{"formula": "ScZr3", "sg": "P4/mmm", "xc": "DFT-PBEsol", "lowest zone-centre optic mode frequency (negative when imaginary) [cm-1]": 81.78}
{"formula": "CdF6Rb2", "sg": "No. 225", "xc": "DFT-PBEsol", "heat of formation [eV atom⁻¹]": -1.91}
{"formula": "TaRhCu2", "sg": "I-4m2", "xc": "DFT (LDA)", "calculated E_gap [eV]": 0.00}
{"formula": "Sc2AlGaN4", "sg": "C2/m", "case": "+1.2% biaxial strain in the (001) plane", "xc": "DFT-PBEsol", "lowest zone-centre optic mode frequency (negative when imaginary) [cm-1]": 125.4, "mean electronic dielectric constant ε∞": 8.499, "orientationally averaged refractive index in the long-wavelength limit": 2.915}
{"formula": "AlAs4In3", "sg": "No. 25", "xc": "SCAN+rVV10", "calculated E_gap [eV]": 0.49}
{"formula": "rhombohedral barium bismuthate", "case": "+1.5% biaxial strain in the (11-20) plane", "xc": "DFT-r2SCAN", "V/N [Å^3/atom]": 16.8, "expt.": "unstrained BaBiO3 (R-3): volume = 16.52 Å³/atom (diffraction)"}
{"formula": "CrB-type tantalum monoboride", "case": "+0.75% uniaxial strain along [001]", "xc": "DFT-PBEsol", "calculated E_gap [eV]": 0.00, "expt.": "unstrained TaB (Cmcm): band gap = 0 eV (a metal, no gap)"}
{"formula": "NaSTeY", "sg": "No. 160", "xc": "N12-SX", "V/N [Å^3/atom]": 27.5}
{"formula": "AlMoN2Ti2", "sg": "No. 44", "case": "at 4 GPa", "xc": "r2SCAN+SOC", "density of electronic states g(E) within roughly 0.2 eV on either side of the Fermi level [states/eV per atom]": 0.633}
{"formula": "ZrIr2Cu", "sg": "P4/mmm", "xc": "HSE12s", "lowest zone-centre optic mode frequency (negative when imaginary) [cm-1]": 109.0}
{"formula": "Ca4CdSe6Sr", "sg": "No. 12", "xc": "r2SCAN0", "calculated E_gap [eV]": 3.95}
{"formula": "CuKS", "sg": "No. 187", "xc": "DFT-r2SCAN", "remark": "doubtful", "directionally averaged hole effective mass (harmonic mean) [m0]": 0.437}
{"formula": "CoP2RuSc", "sg": "No. 119", "xc": "DFT-PBEsol", "lowest zone-centre optic mode frequency (negative when imaginary) [cm-1]": 144.5, "phonon contribution to the basal-plane electrical resistivity at 300 K [μΩ-cm]": 27.11, "c-axis ρe-ph at 300 K [μΩ-cm]": 12.09, "λep": 0.336, "electronic MFP λe (T = 300 K) [nm]": 7.525}
{"formula": "MgPt5", "sg": "Cmmm", "case": "-0.75% uniaxial strain along [100]", "xc": "DFT-r2SCAN", "lowest zone-centre optic mode frequency (negative when imaginary) [cm-1]": 91.83}
{"formula": "AlCl6Cs2Li", "sg": "No. 225", "case": "+2.25% biaxial strain in the (111) plane", "xc": "DFT-PBEsol", "lowest zone-centre optic mode frequency (negative when imaginary) [cm-1]": 52.04}
{"formula": "Al4As4InSb", "sg": "No. 44", "case": "+1.5% biaxial strain in the (001) plane, other dimensions held", "xc": "DFT-PBEsol", "remark": "doubtful", "mean electronic dielectric constant ε∞": 11.36, "orientationally averaged refractive index in the long-wavelength limit": 3.370}